DFT results

ordered KCaAs₀.₂₅P₀.₇₅ (#38) | r2SCAN meta-GGA | ΔE relative to the I4mm configuration 0.002 meV per atom
CaTa₂O₆ (#12) | vdW-DF-C09 | formation energy per atom -3.26 eV per atom
C₁₆H₄Br₄N₄ (#2), +3.6% (100) biaxial strain | HSE06+D3 | atomic volume 14.8 A^3/atom
YH₃ (#59) | HSE06 hybrid DFT | calculated minimum direct energy gap 1.946 eV | harmonic mean of the directional hole effective masses 0.453 m_e [expt.: YH3 (hexagonal, P-3c1): optical gap = 2.63 eV]
DyFe₃B₂ (#191) | DFT (PBEsol) | Debye characteristic temperature from elastic data 429.3 K
VRu3 (Pm-3m) | RPA@PBEsol (remark: doubtful: it includes the strain energy of another functional's geometry) | formation energy per atom -0.08 eV per atom
Mg₃Be₂Se₂Te₃ (#44) | DFT (PBEsol) | calculated minimum direct energy gap 1.991 eV
TaTiNb5Pd (Immm) | r2SCAN meta-GGA | atomic volume 17.3 A^3/atom
C₄H₄I₂ZnN₂ (#15) | rVV10 | D_calc 3.396 g/cm^3 | mean nearest-neighbour (NN) spacing 1.489 angstrom | cell length a 10.94 angstrom | lattice parameter b 13.11 angstrom | unit-cell edge length c 7.326 angstrom | angle β between the conventional lattice vectors a and c 132.0 deg
Sr₂CaMgCl₈ (#65) | MACE-MPA-0 (machine-learned potential) | bulk modulus B 30 GPa
Ni₂Au₃CuSn₆ (#162), +1% (0001) biaxial strain | r2SCAN meta-GGA | out-of-plane strain normal to (0001) -0.835 %
MgSc₂O (#166) | BLYP | electronic density of states near the Fermi level (within about 0.2 eV) 0.704 states/eV per atom | mean Fermi velocity ⟨v_F⟩ 2.529 10⁵ m/s
LiCo2SbSe4 (I-42m), -0.5% biaxial strain in the (001) plane | r2SCAN meta-GGA | electronic density of states near the Fermi level (within about 0.2 eV) 0.816 states/eV per atom | E(ε) − E(0) 0.157 meV per atom | mean in-plane stress σ_∥ (positive = tensile) -0.237 GPa
TaW₂Ru (#225) | PET-MAD-S 1.6 (machine-learned potential) | bulk modulus B 245 GPa
SrCu₂O₂ (#141), (100)-plane biaxial strain: +2%, cell clamped out of plane | HSE06 hybrid DFT | calculated band gap 3.23 eV [expt.: unstrained SrCu2O2 (tetragonal, I41/amd): optical gap = 3.3 eV (direct, approximate)]
SrLu₂HfO₆ (#148) | MACE-MPA-0+D3(BJ) (machine-learned potential) | atomic volume 14.8 A^3/atom
W₃GaC₂ (#194), under 16 GPa | OFR2 | atomic volume 11.7 A^3/atom
NaLiCrO₄ (#82) | LAK (remark: doubtful: it includes the strain energy of another functional's geometry) | formation energy per atom -2.04 eV per atom
Mg3Y3RhCuZn (P-6) | DFT-LDA | electronic density of states near the Fermi level (within about 0.4 eV) 0.776 states/eV per atom
CaY₂GaO (#123) | MACE-MPA-0 (machine-learned potential) | formation energy per atom -1.46 eV per atom
Na4Si3Ge (Pmm2), +1% biaxial strain in the (010) plane, other dimensions held | PET-OMAD-S (machine-learned potential) | E(ε) − E(0) 1.321 meV per atom | mean in-plane stress σ_∥ (positive = tensile) 0.867 GPa
Pt₃AgCu₂Al₂ (#47) | r2SCAN meta-GGA | cell length a 3.914 angstrom | lattice parameter b 4.002 angstrom | unit-cell edge length c 7.178 angstrom | D_calc 12.91 g/cm^3 | mean nearest-neighbour (NN) spacing 2.638 angstrom
In₂F₃ (#12) | SevenNet-l3i5 (machine-learned potential) | formation energy per atom -2.08 eV per atom
C₃₄H₄₂N₆NiS₄ (#2) | rVV10 (remark: doubtful: the cell isn't fully relaxed) | atomic volume 10.0 A^3/atom [expt.: volume = 10.96 Å³/atom (296 K, diffraction)]
IBr₃ (#2), under 3 GPa | MACE-MPA-0+D3(BJ) (machine-learned potential) | atomic volume 30.5 A^3/atom
ordered Sr₀.₅Ca₀.₅SO₄ (#148) | r2SCAN meta-GGA | Debye characteristic temperature from elastic data 409.8 K
wurtzite MgS, from an initial WZ structure | DFT (PBEsol) | lowest optical phonon frequency at Γ (imaginary shown as negative) 85.30 cm⁻¹ | orientationally averaged electronic relative permittivity ε_r,∞ 4.113 | zero-frequency electronic refractive index (directional average) 2.028 | signed birefringence (n_ε − n_ω) 0.029 [expt.: MgS (Fm-3m): refractive index = 2.271 (at 589 nm, 298 K); MgS (rock salt, Fm-3m): electronic permittivity = 5.1]
double perovskite Ba₂NiMoO₆ | DFT (PBEsol) | total magnetic moment per atom 0.20 Bohr magnetons per atom
ordered Ta₀.₅Nb₂.₅Ir (#115) | SevenNet-l3i5 (machine-learned potential) | formation energy per atom -0.40 eV per atom
CuPTe₃ (#36) | optB86b-vdW (remark: doubtful: it includes the strain energy of another functional's geometry) | formation energy per atom 0.14 eV per atom
Ni6In2BiSb (P-6m2) | MACE-MPA-0 (machine-learned potential) | bulk modulus B 107 GPa
Au₂GaSn₂ (#36), [010] axis strained uniaxially by +2.4% | optB88-vdW | calculated band gap 0.00 eV